Ti3BeO (No. 63) / HSE / B (HSE06): 175 GPa / G_HSE06: 129 GPa / HSE06 Young's modulus: 310 GPa
CuCoVO4 (No. 63) / r2SCAN+U+rVV10 (remark: the magnetic order is undecided) / magnetization M: 0.4 μB per atom
Ru4B (No. 187) / r²SCAN / formation energy per atom: -0.1 eV per atom
Pt2In3Al (Ibam), (411) surface / r²SCAN / work function Φ: 4.2 eV
BaTa2Zn6 (No. 187), non-spin-polarized / r²SCAN / density: 8.23 g/cm^3 / cohesion energy: 3.04 eV per atom / N(EF): 0.541 per eV per atom
Mn3TiN3 (P2/m) / r²SCAN / density: 5.75 g/cm^3 / energy relative to competing phases: 61 meV per atom / cohesion energy: 5.02 eV per atom / N(EF): 0.33 per eV per atom
YCoSi (P4/nmm), (001) surface / r²SCAN / specific surface energy: 0.8 J m⁻²
Co2GaGe (No. 225) / r²SCAN / mean atomic volume: 12 A^3/atom
Sc2W (No. 129) / r²SCAN (remark: the magnetic order is undecided) / maximum local moment m_max: 0.61 Bohr magnetons / net magnetization: 0.31 T / magnitude of the spin polarisation P at the Fermi energy: 34 % / energy gain of the FM state over the most stable alternative spin configuration: 0.0 meV per magnetic atom
Pt2Ga3Si (No. 224), (2 2 1) slab / r²SCAN / specific surface energy: 1.1 J m⁻²
NaWSi2 (No. 129) / r²SCAN / mean atomic volume: 18 A^3/atom
Ca11La3Sm2O14 (P4mm), compare: mixture / GGA-PBEsol (remark: 4f levels left out) / GGA-PBEsol atomic volume: 15.27 A^3/atom / PBEsol formation enthalpy ΔHf at 0 K: -2.788 eV per atom
magnesium monoxide (No. 225) / r2SCAN0 / mean atomic volume: 9 A^3/atom; vs observed: volume = 9.34 Å³/atom (296 K, diffraction)
SrCdAlF7 (No. 18) / r²SCAN / formation energy per atom: -3.6 eV per atom
diarsenic tritelluride (No. 14) / r2SCAN+D4 / magnetization M: 0.0 μB per atom
ReSi3 (Pm-3n), no spin / r²SCAN / mean atomic volume: 13 A^3/atom
SrLa2Al2CrO9 (I4/mmm) / HSE / maximum local moment m_max: 1.63 Bohr magnetons / net magnetization: 0.00 T / energy gain of the FM state over the most stable alternative spin configuration: -35 meV per magnetic atom
SeI2O6 (C2/c) / r2SCAN+rVV10 / magnetization M: 0.0 μB per atom
Al2RhSe5 (P21/m) / r2SCAN+rVV10 / density: 4.75 g/cm^3 / energy relative to competing phases: 31 meV per atom / cohesion energy: 4.14 eV per atom / N(EF): 0.09 per eV per atom
Mg4NiO5 (I4/m) / r2SCAN+U / density: 4.23 g/cm^3 / energy relative to competing phases: 3 meV per atom
CaMgFeTe3 (P1) / r²SCAN / magnetization M: 0.0 μB per atom
trivanadium pentoxide (No. 63) / r2SCAN+U / rigidity modulus: 78 GPa / elastic modulus (E): 206 GPa
Mg6Ga2O9 (No. 166), non-spin-polarized / r²SCAN / density: 4.14 g/cm^3 / cohesion energy: 5.12 eV per atom
CoFeO(PO4) (No. 62) / r2SCAN+U / bulk modulus B0: 152 GPa
Y4CoSi2 (No. 8) / r²SCAN / mean atomic volume: 23 A^3/atom
Nb6WBi (No. 200), (2 1 0) slab / r²SCAN / work function Φ: 4.1 eV
MoAgAsS (No. 186), (0001) slab / r²SCAN (remark: may be polar) / specific surface energy: 0.8 J m⁻²
SrW5Si3 (No. 51) / r²SCAN / mean atomic volume: 18 A^3/atom
Ti2NiGe2 (No. 115) / r²SCAN / formation energy per atom: -0.6 eV per atom
ThC (Cm) / r²SCAN / magnetization M: 0.0 μB per atom
TiWN2 (No. 194) / r²SCAN / magnetization M: 0.0 μB per atom
dwornikite (NiSO4·H2O) / r2SCAN+rVV10 (remark: the magnetic order is undecided) / magnetization M: 0.2 μB per atom